DFT results

In experiments on SiC (R3m), the volume is 10.34 Å³/atom (diffraction).
Q: What does PET-MAD-S 1.6 (machine-learned potential) give for SiC (space group No. 44)?
A: The average volume per atom is 11.2 A^3/atom.

As measured, ZnSe (F-43m) has a volume of 22.76 Å³/atom (diffraction).
Task: estimate the Stillinger-Weber (force field) result for zinc-blende ZnSe (space group F-43m).
Answer: average volume per atom 22.8 A^3/atom